crystal	symmetry	experiment	theory	average volume per atom [Å³ per atom]
tetragonal K₂MgH₄	#139	volume 15.82 Å³/atom (diffraction)	DFT (r2SCAN)	15